{"formula": "Sn₂GeC₂Si₇", "sg": "Cm, No. 8", "xc": "PBE", "mean density of states in a window of roughly ±0.4 eV centred on E_F [states/eV per atom]": 0.195}
{"formula": "ZnGeN2", "sg": "R-3m", "case": "(10-10) surface, 5.2 Å film", "xc": "PET-OMAD-S (machine-learned potential)", "surface energy [J m-2]": 1.42}
{"formula": "W2MoTe3SSe2", "case": "sheet", "xc": "PBEsol", "ΔH_f [eV atom⁻¹]": -0.40}
{"formula": "Se₇S", "sg": "I4/mmm, No. 139", "xc": "r2SCAN+rVV10", "remark": "doubtful: it includes the strain energy of another functional's geometry", "mixing enthalpy (reference states: S and Se, both in space group Cmmm) [meV per atom]": 4.640}
{"formula": "MgZr2O5", "sg": "Cmcm", "case": "(001) surface, 10.4 Å film", "xc": "PBEsol", "E_vac − E_VBM [eV]": 5.41}
{"formula": "ZrSnS4", "sg": "Imma", "case": "(110) surface, 10.2 Å film", "xc": "LDA", "electron affinity (EA) [eV]": 5.25}
{"formula": "GaInO₃", "sg": "R3, No. 146", "xc": "PBEsol", "average volume per atom [A^3/atom]": 11.6, "expt.": "GaInO3 (P63/mmc): volume = 11.42 Å³/atom (diffraction)"}
{"formula": "Ti₄PdPt₃Sn₂Si₂", "sg": "Cmm2, No. 35", "xc": "r2SCAN", "electron effective mass [m_e]": 1.84}
{"formula": "K3P", "sg": "P63/mmc", "case": "(10-10) surface, 9.9 Å film", "xc": "PBE+D3", "remark": "doubtful: it includes the strain energy of another functional's geometry", "surface energy [J m-2]": 0.50}
{"formula": "InGa₃Al₂N₆", "sg": "P-4m2, No. 115", "case": "lead on the indium site, 1 in 4", "xc": "r2SCAN", "calculated largest E_g near the Fermi energy [eV]": 1.356, "calculated energy separation between the highest filled and lowest empty states [eV]": 0.000}
{"formula": "Li2H4O2BrCl", "sg": "P21/m", "xc": "PBE+D3", "electron effective mass [m_e]": 0.42}
{"formula": "NaLiSiH6", "sg": "F-43m", "case": "neutral O interstitial, 36-atom cell", "xc": "HSE06@PBE", "calculated largest E_g near the Fermi energy [eV]": 2.923, "calculated energy separation between the highest filled and lowest empty states [eV]": 2.923}